Computed values

aluminum tetraoxycarbide (Cmc2_1, No. 36), +6.75% [010]/[100] shear strain by GW (G0W0@r2SCAN) => absorption edge at α = 10 μm⁻¹ 6.934 eV, reflectance at 589 nm 6.806 %, refractive index at 589 nm 1.706, k (589 nm) 0.000, refractive index at 193 nm 2.030, k (193 nm) 0.079; vs experimental value: unstrained Al4CO4 (orthorhombic): refractive index = 1.985 (at 589 nm, least principal value)
HfVSe2Te2 (P3m1, No. 156), at 1.5 GPa by rev-vdW-DF2 => volume per atom 24.0 Å^3/atom
CaGe2P2 (R-3m, No. 166), biaxially strained by +1.6% in the (0001) plane, cell otherwise fixed by r²SCAN => density of states within about 0.2 eV of the Fermi energy 0.058 states/eV per atom, energy difference ΔE with respect to the unstrained lattice 5.259 meV/atom, avg. in-plane stress (+ = tension) 2.633 GPa
Tl2PBi (I-42d, No. 122) by LDA => density of states within about 0.2 eV of the Fermi energy 0.157 states/eV per atom
carbon ditelluride (Pbcn, No. 60), at 1.5 GPa by PET-OMat-S+D3(BJ) (machine-learned potential) => volume per atom 26.2 Å^3/atom
Zr2CoZn (P4/mmm, No. 123) by HSE06 (remark: not the ground state; doubtful) => frequency of the lowest Γ-point optical mode (negative values denote imaginary frequencies) 98.22 cm^-1
Ba3Nb2TiO9 (P-3m1, No. 164), at 5 GPa by HSE06 => calculated band gap 0.00 eV
Pb2SBr2 (R-3m, No. 166) by r2SCAN+rVV10 => reciprocal of the direction-averaged inverse hole effective mass 0.485 mₑ, Hill-averaged shear modulus GH 11.52 GPa, Hill Young's modulus EH 29.68 GPa, c11 49.65 GPa, c12 16.33 GPa
Co3Al2Si (P4/mmm, No. 123), ferromagnetic configuration by r²SCAN => volume per atom 11.1 Å^3/atom
BiAs2PSe2Te4 (Pm, No. 6) by B3LYP (remark: doubtful) => calculated band gap 0.77 eV
PuO (R-3m, No. 166) by r²SCAN => total magnetic moment per atom 0.00 μB/atom
C4Si (R3m), -1.2% uniaxial strain along [0001] by PBEsol => volume per atom 7.5 Å^3/atom
BeSiSb2 (Amm2, No. 38) by r²SCAN => lattice parameter along the a axis 8.271 angstrom, cell parameter along the b axis 8.229 angstrom, cell parameter along the c axis 11.63 angstrom, calculated density 4.711 g cm⁻³, mean NN distance 2.488 angstrom
HP2-silicon disulfide by r²SCAN => volume per atom 22.7 Å^3/atom; vs experimental value: SiS2 (I-42d): volume = 21.34 Å³/atom (diffraction)
Fe3B (I-42m), +1.5% biaxial strain in the (001) plane by PBEsol => volume per atom 9.4 Å^3/atom
Zn3CdHg2S6 (P1, No. 1) by HSE06 => ΔEf -0.69 eV/atom